First-principles data

[r²SCAN] CsK2Cu3As2 (space group #166): volume = 26.0 Å³/atom
[rVV10] Sn2S3Se (space group #2): volume = 25.0 Å³/atom
[PBEsol] AgCuAl2Te4 (space group I-42m): volume = 28.4 Å³/atom
[PET-OMat-S (machine-learned potential)] Al5N4As (space group #119): volume = 12.5 Å³/atom
[MACE-MPA-0 (machine-learned potential)] BaCd2Ge2 (space group #139): volume = 25.7 Å³/atom; vs observed: volume 25.03 Å³/atom (298 K, diffraction)
[PBEsol] Pb3ZnSe4 (space group #123): volume = 26.4 Å³/atom
[AM05] ZnSe: volume = 22.6 Å³/atom; vs observed: volume 22.55 Å³/atom (diffraction)
[MACE-MPA-0 (machine-learned potential)] YbNi2Si2 (space group #139), biaxially strained by -1.5% in the (100) plane: volume = 14.9 Å³/atom